DFT results

We ran BLYP on O₂₉W₁₀ (P2/m, no. 10) and found that its lattice constant a is 12.276 Å, its lattice constant b is 3.833 Å, its lattice constant c is 24.108 Å and its cell angle β is 94.31 degrees. As measured, it has a = 12.08, b = 3.782, c = 23.62 Å (polycrystal, powder X-ray diffraction, on the paper's own axes). We ran AM05 on B₆Ba (Pm3̄m, no. 221) and found that its lattice constant a is 4.242 Å. In experiments on it, a = 4.28 Å (CaB6 type, X-ray diffraction). We ran DFT-r2SCAN on BaSn2S5 (Pccn) and found that its lattice constant a is 6.712 Å, its lattice constant b is 10.766 Å and its lattice constant c is 11.604 Å. Experiment gives it a = 6.674, b = 10.607, c = 11.394 Å (293 K, diffraction, on the paper's own axes). We ran RPBE on B2 HfRh and found that its lattice constant a is 3.297 Å. When it is measured, a = 3.227 Å (experimental value quoted from Pearson's Handbook).